Calculated properties

* Zr₃Ti₆CN₂ (space group C2/m): GGA-PBEsol calculated Eg 0.00 eV
* Y2TiRh3 (space group P4/mmm), on the lattice of Sc2TiRh3: HSE calculated Eg 0.00 eV
* Zn2SO (space group Pm): r²SCAN calculated Eg 1.44 eV [measured: ZnO0.5S0.5 (alloy): band gap = 2.6 eV (film)]
* HfSnO₄ (space group C2/c), (100) plane strained biaxially by +1.5%: DD-r²SCANH calculated Eg 5.61 eV
* Cs₂H₂S (space group C2/c): GW (G0W0 from r²SCAN) calculated Eg 4.59 eV
* CsSrIrH₆ (space group F4̄3m), lattice parameters set to CsBaIrH₆ values: HSE calculated Eg 4.20 eV
* KNaOsO₄ (space group I4̄): DD-r²SCANH calculated Eg 4.85 eV
* Co₂TaSi₂ (space group I4/mmm): r²SCAN+SOC calculated Eg 0.00 eV
* TaV₂SiC₄ (space group P3m1), under 4.5 GPa pressure: HSE calculated Eg 0.00 eV
* α-GeSe: r²SCAN+rVV10 calculated Eg 1.03 eV [measured: band gap = 1.16 eV (orthorhombic)]
* Ba3NiO4 (space group R-3c): r²SCAN+rVV10 calculated Eg 1.13 eV
* K₃HfZr₂Te₆ (space group Cm): HSE calculated Eg 0.00 eV
* Ti₃AlC (space group Pm3̄m), (001) plane strained biaxially by +2.4%: HSE calculated Eg 0.00 eV
* AgBi₃O₆ (space group P2/m): HSE calculated Eg 1.51 eV
* ordered In₀.₁₂₅Al₀.₈₇₅N (space group P3m1): HSE calculated Eg 2.61 eV
* ordered MgS₀.₂Se₀.₈ (space group Immm): PBEsol+D3(BJ) calculated Eg 1.78 eV
* Sr₃InO (space group Pm3̄m), (001) plane strained biaxially by +2%, remaining dimensions unchanged: AM05 calculated Eg 0.00 eV
* In3Ga2P4Sb (space group Cm), +0.75% shear strain between [100] and [010]: GGA-PBEsol calculated Eg 0.40 eV
* Gd₃YO (space group Pm3̄m), under 0.5 GPa pressure: HSE calculated Eg 0.00 eV
* ZrTaMo₃ (space group Fmm2): DFT-LDA calculated Eg 0.00 eV
* GaSF (space group P3m1): vdW-DF-C09 calculated Eg 3.14 eV
* TiAu2 (space group I4/mmm): HISS calculated Eg 0.00 eV
* Ag2Ga2SeSTe2 (space group C2), -0.5% biaxial strain in the (001) plane: evGW0@r²SCAN calculated Eg 1.48 eV
* Ga₂SSe₂ (space group Imm2): HSE calculated Eg 2.43 eV
* K2Li2ZrTe4 (space group C222): HSE calculated Eg 2.18 eV
* MoVTe₄ (space group P6̄m2): GW (G0W0 from r²SCAN) (remark: doubtful) calculated Eg 0.22 eV
* LaAgSi (space group I41md): r²SCAN calculated Eg 0.00 eV
* GeSi₃C₃Sn (space group Cm): HSE calculated Eg 0.60 eV
* Li₃PTe₄ (space group I4̄2m): HISS calculated Eg 1.99 eV
* Ca₆Si₂O (space group Fm3̄m): HSE calculated Eg 0.76 eV
* N (space group P42/mnm), at 3 GPa: PBEsol+D3(BJ) calculated Eg 5.45 eV [measured: N2 (Pa-3): optical gap = 8.5 eV (film, 6 K, VUV absorption)]
* AsSe (space group R3̄m): optB88-vdW calculated Eg 0.00 eV [measured: AsSe (amorphous): optical gap = 1.55 eV (298 K, glass; edge at 15% transmission, 0.178 cm thick (absorption about 8 cm-1), optical transmission)]